Crystal	Space group	System	measured	Method	Result
Ba2Fe2O5	P4/mmm	spins up-down-up-down	BaFeO2.5 (monoclinic vacancy-ordered perovskite, P21/c): ordered moment 4.2 μB (for Fe, 300 K, neutron powder diffraction)	PBEsol+U	largest local spin magnetic moment μ_spin 3.654 Bohr magnetons
rhombohedral Sc2CoCrO6 (scandium cobalt chromium oxide)	R-3	-	-	HSE06 hybrid DFT	largest local spin magnetic moment μ_spin 2.436 Bohr magnetons
rhombohedral MoS2Se2V	R3m	-2.4% (0001) biaxial strain	-	HSE06+D3(BJ)	largest local spin magnetic moment μ_spin 1.143 Bohr magnetons
trigonal Cs2NaMnH6 (cesium sodium manganese hydride)	P-3m1	+1.5% (0001) biaxial strain	-	v2-sregTM	largest local spin magnetic moment μ_spin 1.999 Bohr magnetons
orthorhombic Mg3VO4 (magnesium vanadium oxide)	Cmmm	-	-	WC	largest local spin magnetic moment μ_spin 2.222 Bohr magnetons
alpha-O	-	at a pressure of 3 GPa	-	PBEsol+SOC	largest local spin magnetic moment μ_spin 0.807 Bohr magnetons; maximum absolute local orbital moment 0.001 Bohr magnetons
RbCoGaF6	P-31c	-	-	WC	largest local spin magnetic moment μ_spin 2.641 Bohr magnetons
rhombohedral ZnLa2MnO6 (zinc lanthanum manganese oxide)	R-3	-	-	HSE06 hybrid DFT	largest local spin magnetic moment μ_spin 2.732 Bohr magnetons
alpha-MnMoO4-type CrVO4	C2/m	at 4.5 GPa	CrVO4 (CrVO4 type, Cmcm) at ambient pressure: ordered moment 2.1 μB (for Cr, neutron diffraction)	DFT (PBEsol)	largest local spin magnetic moment μ_spin 2.568 Bohr magnetons
cubic BaMnO6SrZr	F-43m	moments aligned ↑↑↓	-	DFT-LDA	largest local spin magnetic moment μ_spin 2.308 Bohr magnetons; energy relative to the ferromagnetically initialized state -40.18 meV per Mn atom
monoclinic CuF4Ge	C2/c	at a pressure of 3 GPa	-	r2SCAN meta-GGA	largest local spin magnetic moment μ_spin 0.761 Bohr magnetons
RbFeO6I	P312	at 5 GPa	-	SCAN	largest local spin magnetic moment μ_spin 1.669 Bohr magnetons